Computed values

* CoF2 (space group P42/mnm): HSE single-crystal elastic constant C33 201 GPa, single-crystal elastic constant C44 39.4 GPa, single-crystal elastic constant C66 86.2 GPa
* orthorhombic Ni$_{2}$Si: GGA-PBEsol single-crystal elastic constant C33 359 GPa, single-crystal elastic constant C44 61.2 GPa, single-crystal elastic constant C66 72.1 GPa
* rhombohedral Bi2Te3 (space group R-3m): revTPSS single-crystal elastic constant C33 25.2 GPa, single-crystal elastic constant C44 18.5 GPa, single-crystal elastic constant C66 22.6 GPa [lab value: C33 = 47.68 GPa (single crystal, 300 K), C44 = 27.38 GPa (single crystal, 300 K, sound velocity), C66 = 23.35 GPa (single crystal, 300 K, sound velocity)]
* indium nitride InN: B3LYP single-crystal elastic constant C33 228 GPa, single-crystal elastic constant C44 55.5 GPa, single-crystal elastic constant C66 62.9 GPa [lab value: InN (P63mc): C33 = 265 GPa (film, grazing-incidence inelastic x-ray scattering), C44 = 55 GPa (film, grazing-incidence inelastic x-ray scattering), C66 = 58 GPa (film, grazing-incidence inelastic x-ray scattering)]
* filled skutterudite LaFe$_{4}$Sb$_{12}$: rVV10 single-crystal elastic constant C33 176 GPa, single-crystal elastic constant C44 43.7 GPa, single-crystal elastic constant C66 43.7 GPa
* monoclinic ZrO$_{2}$ (space group P2$_{1}$/c, No. 14): revPBE single-crystal elastic constant C33 259 GPa, single-crystal elastic constant C44 64.3 GPa, single-crystal elastic constant C66 107 GPa
* hexagonal HoMnO$_{3}$ (space group P6$_{3}$cm, No. 185): revPBE+D3 single-crystal elastic constant C33 323 GPa, single-crystal elastic constant C44 92.3 GPa, single-crystal elastic constant C66 53.1 GPa
* intermetallic Ni$_{3}$Sn$_{4}$ (space group C2/m, No. 12): LDA single-crystal elastic constant C33 202 GPa, single-crystal elastic constant C44 73.5 GPa, single-crystal elastic constant C66 55.9 GPa